Benchmark for CsTbP4O12 (P21)

Volume: calculated: r²SCAN 15.24 Å³/atom | experiment: 15.16 Å³/atom (diffraction)